- TaSiC2 in Pm, monoclinic, (001)-plane biaxial strain: +2%, cell clamped out of plane: LDA electronic DOS in a window of about ±0.4 eV centered on the Fermi energy 0.289 states/eV per atom, direction-averaged in-plane stress σip (positive for tension) 9.762 GPa
- Ba2OTe in R-3m, +1.5% biaxial strain in the (11-20) plane, other dimensions held: HSE06@PBE calculated direct gap Eg,dir 2.345 eV; vs expt.: unstrained Ba2OTe (P4/nmm): band gap 2.93 eV (single crystal, optical absorption edge)
- CdI2-type hafnium diselenide: HSE03 calculated band gap 0.7 eV; vs expt.: band gap 1.1 eV
- GaInN2 in R-3m: GGA-PBEsol (remark: doubtful) hole eff. mass (directional harmonic avg.) 0.597 m_e
- tetragonal strontium carbide: GGA-PBE calculated direct gap Eg,dir 2.490 eV
- GaAl2P3 in Cm, monoclinic: GGA-PBE length of lattice vector a 20.17 Å, b 3.887 Å, lattice constant c 6.386 Å, density ρ 2.873 g cm⁻³, average nearest-neighbour interatomic distance 2.380 Å, conventional unit-cell parameter β 90.01 deg
- lithium sulfide (Li2S) in Fm-3m, cubic, cell parameters taken from Li2Se: GGA-PBE hole eff. mass (directional harmonic avg.) 0.788 m_e
- Al4P2AsSb in Pmm2, orthorhombic, ε_[010] = +1%, uniaxial: r²SCAN V/N 23 Å³ per atom
- CaAg in Cmcm, orthorhombic, (001) in-plane biaxial strain of +1%: GGA-PBE calculated band gap 0.0 eV
- ScN in P63/mmc: LDA (remark: doubtful: the gap is so narrow that the bands may be inverted) hole eff. mass (directional harmonic avg.) 0.326 m_e
- tungsten ditelluride (WTe2), isolated sheet, -0.8% in-plane uniaxial strain perpendicular to the shortest lattice vector: r²SCAN CBM depth below vacuum 3.4 eV
- TmMnGe in Pnma: GGA-PBE length of lattice vector a 6.936 Å, b 4.089 Å, lattice constant c 7.904 Å; vs expt.: a = 6.949, b = 4.056, c = 8.066 Å (diffraction, on the paper's own axes)
- In4SeS3 in Pm, +1.2% shear strain between [001] and [010]: MS2 hole eff. mass (directional harmonic avg.) 0.333 m_e
- Zr2MnSi4 in Cmcm, orthorhombic: GGA-PBE V/N 16 Å³ per atom
- Y2TaNbO8 in P2, monoclinic, ε_[010] = +3%, uniaxial: HSE06@PBE calculated band gap 5.6 eV
- GeSi9 in R3m, rhombohedral, (0001) in-plane biaxial strain of -1.5%: LDA V/N 20 Å³ per atom